* Sr₄Po₃S [Pm3̄m, cubic]: optB88-vdW volume 37.2 Å3/atom
* ZnAlSbTe [R3m, rhombohedral]: PET-OMat-S (machine-learned potential) volume 29.9 Å3/atom
* Zn₃S₂Te [I4̄m2, tetragonal]: LDA volume 21.7 Å3/atom
* zinc-blende AlAs [F-43m], -1.5% biaxial strain in the (001) plane: LDA volume 22.0 Å3/atom; vs experiment: unstrained AlAs (F-43m): volume 22.67 Å³/atom (diffraction)
* Cs₂RbNa₃As₂ [R3̄m, rhombohedral]: HSE06 volume 40.4 Å3/atom
* NaLiSn₂I₆ [R3, rhombohedral]: HSE06 volume 39.8 Å3/atom
* GaAl₂P₃ [Cmc2₁, orthorhombic]: r2SCAN+D3(BJ)-ATM volume 20.3 Å3/atom
* Y₂GeSi₂ [Immm, orthorhombic]: PET-MAD-S 1.6 (machine-learned potential) volume 21.0 Å3/atom
* ZnIr₂Sn₂ [P3̄m1, trigonal]: PBEsol volume 17.9 Å3/atom
* Mg2ZnO3 [C2/m]: rigid-ion Morse (force field) volume 9.4 Å3/atom
* antiperovskite Sc₃InN: HSE06 volume 17.6 Å3/atom; vs experiment: volume 17.60 Å³/atom (diffraction)
* Sb₄S₂TeSe₃ [Pm, monoclinic]: r2SCAN+D3(BJ) volume 27.5 Å3/atom
* Hf₃VAl₂C₂ [P3m1, trigonal]: OFR2 volume 15.2 Å3/atom
* Au₃NbSeS₂Te [Cm, monoclinic]: r2SCAN volume 27.4 Å3/atom
* Cu₂HgPbS₄ [I4̄2m, tetragonal], 2 GPa: PBEsol volume 21.1 Å3/atom
* Ga4NAs3 [Pmm2]: PET-MAD-S 1.6 (machine-learned potential) volume 19.4 Å3/atom
* SiSeS [I2₁2₁2₁, orthorhombic]: PBEsol+D3 volume 22.7 Å3/atom
* SrCaMn₄P₄ [Cmmm, orthorhombic]: HSE06 (remark: doubtful) volume 20.9 Å3/atom
* In₅As₂Sb₃ [Imm2, orthorhombic]: PBEsol volume 31.9 Å3/atom
* KLiGeF₆ [P312, trigonal]: r2SCAN+D3(BJ) volume 14.2 Å3/atom
* SrGaH₅ [F4̄3m, cubic]: HSE06 volume 10.8 Å3/atom
* PtCu₂Ga [P4/mmm, tetragonal]: r2SCAN volume 13.1 Å3/atom
* Ta₅Al [Cmmm, orthorhombic]: HISS volume 17.7 Å3/atom
* CoRhF₆ [R3̄, rhombohedral]: PET-OMat-S (machine-learned potential) volume 13.0 Å3/atom
* Hg₂STe [P4̄m2, tetragonal], biaxially strained by +1% in the (001) plane: LDA volume 29.2 Å3/atom
* D022 NbNi₃, -1% axial strain in the [001] direction: r2SCAN volume 12.0 Å3/atom; vs experiment: unstrained NbNi3 (I4/mmm): volume 12.14 Å³/atom (diffraction)
* SnSi3 [Imm2]: r2SCAN volume 23.4 Å3/atom
* Ta₃NbGa₄ [Cm, monoclinic]: r2SCAN+SOC volume 16.2 Å3/atom
* Cd₂ZnO₃ [Cc, monoclinic], 5 GPa: BEEF-vdW volume 14.9 Å3/atom
* TaNi₂Ga [Fm3̄m, cubic]: PBEsol volume 12.9 Å3/atom; vs experiment: volume 13.05 Å³/atom (diffraction)
* Mg₂Hg₄Te₃Se₃ [P1, triclinic]: PET-OMat-S (machine-learned potential) volume 32.7 Å3/atom
* MgHg₄STe₄ [I4̄m2, tetragonal], biaxially strained by -1.5% in the (001) plane: HSE06 volume 32.7 Å3/atom